Calculated properties

aluminium tantalate (AlTaO4) (I-4m2, tetragonal)
functional: HSE06
calculated smallest direct gap: 3.949 eV

MgZn2O3 (P3m1, trigonal)
functional: mBJ
calculated smallest direct gap: 3.017 eV
expt.: MgZn2O3 (alloy, P63mc): band gap = 3.99 eV (film, optical transmission)

indium monosulfide (InS), ultrathin sheet
functional: HSE06@PBE
calculated smallest direct gap: 2.906 eV

Mg3Zn2O5 (R-3m, rhombohedral)
functional: HSEsol
calculated smallest direct gap: 4.643 eV

Li5Cl4Br (I4/mmm, tetragonal), pressurized to 8 GPa
functional: HSE03
calculated smallest direct gap: 7.256 eV

magnesium iodide (MgI2), ultrathin sheet, uniaxial strain of +1.6% in the sheet plane, transverse to the shortest primitive vector
functional: GGA-PBE
calculated smallest direct gap: 4.077 eV

TaNbO5 (Cm, monoclinic), shear strain of +6.75% between the [100] and [010] directions
functional: PBE0@PBE
calculated smallest direct gap: 5.522 eV

InAlO3 (R3c, rhombohedral), under biaxial strain of +4.5% in the (11-20) plane, other dimensions fixed
functional: GGA-PBEsol
calculated smallest direct gap: 1.994 eV

indium(III) antimonide (InSb)
functional: PBE0
calculated smallest direct gap: 0.842 eV
expt.: band gap = 0.17 eV (zincblende, 300 K)

LiNbO3-type zinc metastannate (R3c, rhombohedral), uniaxial [11-20] strain of -1%
functional: GGA-PBEsol
calculated smallest direct gap: 1.193 eV
expt.: unstrained ZnSnO3 (R3c): band gap = 3.4 eV

sinoite (disilicon dinitride oxide), under biaxial strain of -3% in the (010) plane, other dimensions fixed
functional: r²SCAN
calculated smallest direct gap: 6.265 eV

natisite-type lithium titanium silicate, under biaxial strain of +1.5% in the (001) plane, other dimensions fixed
functional: GGA-PBEsol
calculated smallest direct gap: 3.566 eV

SnGeSb4Te8 (P2/m, monoclinic), uniaxial [100] strain of -0.75%
functional: HSE06@PBE
remark: doubtful: the step to a band edge, which was taken from another method's bands, may not hold here
calculated smallest direct gap: 0.429 eV

Zn3S2Se (P3m1, trigonal)
functional: HSE06@PBE
calculated smallest direct gap: 2.639 eV

NaCaAsO4 (Pnma, orthorhombic), (001) plane strained biaxially by +4.5%
functional: B3LYP
calculated smallest direct gap: 5.557 eV

Ge2SbScTe5 (P3m1, trigonal), uniaxial [1-100] strain of +1%
functional: HSE06
calculated smallest direct gap: 0.622 eV

SnGeSi2O8 (Pmmm, orthorhombic)
functional: GGA-PBEsol
calculated smallest direct gap: 2.298 eV

ZrSnGeSi3N8 (R3m, rhombohedral), uniaxial [0001] strain of +1.2%
functional: r²SCAN
calculated smallest direct gap: 1.288 eV

hexagonal sodium phosphide
functional: GGA-PBEsol
calculated smallest direct gap: 0.438 eV

lanthanum copper oxysulfide (LaCuOS) (P4/nmm, tetragonal)
functional: HSEsol
calculated smallest direct gap: 2.802 eV
expt.: band gap = 3.1 eV (ZrCuSiAs type)

Ga2AlN3 (P3m1, trigonal)
functional: B3LYP
calculated smallest direct gap: 3.977 eV
expt.: Ga2AlN3 (alloy, P63mc): band gap = 4.09 eV (film, photoluminescence peak)

BaCaW2O8 (I-4, tetragonal), pressurized to 5 GPa
functional: LDA
calculated smallest direct gap: 4.163 eV

orthorhombic SZO (Pnma, orthorhombic), (001) plane strained biaxially by +1.5%
functional: HSE06@PBE
calculated smallest direct gap: 5.659 eV

wurtzite magnesium telluride, (10-10) plane strained biaxially by +3%
functional: HSE06
calculated smallest direct gap: 2.930 eV
expt.: unstrained MgTe (β, wurtzite, P63mc): band gap = 3.49 eV (direct)

ScTlMo2O8 (P-3m1)
functional: LDA
calculated smallest direct gap: 3.476 eV

gamma-magnesium hydride, initially orthorhombic Pca2_1
functional: LDA (VWN)
calculated smallest direct gap: 3.417 eV

Cu2O (Pn-3m)
functional: HSE06
calculated smallest direct gap: 1.780 eV
expt.: band gap = 2.0 eV (0 K)

InGaS2 (P-6m2, hexagonal)
functional: LDA
calculated smallest direct gap: 0.937 eV

rocksalt magnesium sulphide, pressurized to 2.5 GPa
functional: GW (G0W0@PBE)
calculated smallest direct gap: 5.308 eV

BC2N (P2221)
functional: HSE06@PBE
calculated smallest direct gap: 3.359 eV

CsKI2 (R-3m, rhombohedral), pressurized to 2 GPa
functional: PBE0@PBE
calculated smallest direct gap: 5.948 eV

In2AlGaAs4 (P3m1, trigonal), pressurized to 3 GPa
functional: HSE06
calculated smallest direct gap: 1.054 eV